We ran r2SCAN+rVV10 on KI₃Cl₂ (space group Cmcm, No. 63) and found that its formation energy is -0.84 eV/atom. When Cd₂ZrCl₅ (space group I4/m, No. 87) is calculated with r2SCAN+D4, the formation energy is -1.45 eV/atom. When AsSBr (space group Ama2, No. 40) is calculated with r2SCAN+D4, the formation energy is -0.28 eV/atom. We ran r2SCAN on Na₂CuAu₃ (space group R3̄m, No. 166) and found that its formation energy is -0.31 eV/atom. When Pb3IF5 (space group P4/nmm) is calculated with r2SCAN+rVV10, the formation energy is -2.28 eV/atom. We ran r2SCAN on BiPt₂Te₃ (space group P3m1, No. 156) and found that its formation energy is -0.40 eV/atom. When PbGeSe2 (space group R3m) is calculated with r2SCAN+rVV10, the formation energy is -0.39 eV/atom. When LiNiIn₂ (space group Fm3̄m, No. 225) is calculated with r2SCAN, the formation energy is -0.27 eV/atom. When CsCuCdSb4 (space group I-4m2) is calculated with r2SCAN+rVV10, the formation energy is -0.14 eV/atom. We ran r2SCAN on Er2PdGe6 (space group Amm2) and found that its formation energy is -0.51 eV/atom. We ran r2SCAN+D4 on HfPtGe (space group Pnma, No. 62) and found that its formation energy is -0.96 eV/atom. When Ba₂Ca(BO₃)₂ (space group C2/m, No. 12) is calculated with r2SCAN, the formation energy is -3.10 eV/atom. When CsSrBr₃ (space group Pnma, No. 62) is calculated with r2SCAN+rVV10, the formation energy is -2.28 eV/atom. We ran r2SCAN on ReSiN₂ (space group R3̄m, No. 166) and found that its formation energy is -0.79 eV/atom. When Re₂Cu₈Al₅ (space group I4/mmm, No. 139) is calculated with r2SCAN+rVV10, the formation energy is -0.20 eV/atom. When BaMg2Sb2 (space group I4/mmm) is calculated with r2SCAN+rVV10, the formation energy is -0.92 eV/atom. We ran r2SCAN+rVV10 on rock-salt ScBi and found that its formation energy is -0.86 eV/atom. When AuAsTe4 (space group C2/m) is calculated with PBEsol, the formation energy is -0.04 eV/atom. We ran LDA on NaMgRhH₆ (space group F4̄3m, No. 216) and found that its formation energy is -0.47 eV/atom. When ordered Ba₀.₅Sr₀.₅O (space group Fd3̄m, No. 227) is calculated with HSE06, the formation energy is -2.64 eV/atom. When Ti2O3F2·4H2O (space group C2/m) is calculated with r2SCAN+rVV10, the formation energy is -1.93 eV/atom. When Al4CO4 (space group Cmc21) is calculated with r2SCAN, the formation energy is -2.51 eV/atom. In the lab, Al4CO4 (Cmc21) shows a formation enthalpy of -2303 kJ/mol, or -2.652 eV/atom (powder, 298.15 K, vapour pressure measurements). When PClF2 (space group P21/m) is calculated with r2SCAN, the formation energy is -1.91 eV/atom. When CaY2PtAs3 (space group P63/mmc) is calculated with r2SCAN, the formation energy is -1.42 eV/atom. We ran r2SCAN+rVV10 on NdRu2Ir2B4 (space group P-4) and found that its formation energy is -0.60 eV/atom. When Lu₂Mg₂Ru (space group I4/mmm, No. 139) is calculated with r2SCAN, the formation energy is -0.31 eV/atom. When RuSn₂ (space group Fm3̄m, No. 225) is calculated with PBE, the formation energy is -0.03 eV/atom. We ran rev-vdW-DF2 on cotunnite-type SnCl₂ and found that its formation energy is -1.19 eV/atom. Measurements on SnCl2 (Pnma) find a formation enthalpy of -79.1 kcal/mol (298 K). We ran r2SCAN on Cs₂Lu₂Sn₃O₁₀ (space group Cmcm, No. 63) and found that its formation energy is -2.38 eV/atom. When Hg₂InNbF₆ (space group R3, No. 146) is calculated with r2SCAN, the formation energy is -2.39 eV/atom. We ran r2SCAN on PbHfO₃ (space group P4mm, No. 99) and found that its formation energy is -2.75 eV/atom. When GaGeO₂(PO₄) (space group P1, No. 1) is calculated with r2SCAN+rVV10, the formation energy is -2.11 eV/atom.